Computed values

crystal, symmetry, theory, cell volume per atom [Å^3/atom], experiment
cubic Sc4C3 (scandium carbide), "I-43d, No. 220", r²SCAN, 13.3, -
A15-type V3Ge, -, r²SCAN, 13.3, volume 13.69 Å³/atom (diffraction)
tetragonal KLiTe (potassium lithium telluride), "P4/nmm, No. 129", r²SCAN, 30.1, volume 30.12 Å³/atom (diffraction)
rhombohedral La2Cu5Zn12 intermetallic, "R-3m, No. 166", r²SCAN+rVV10, 15.4, -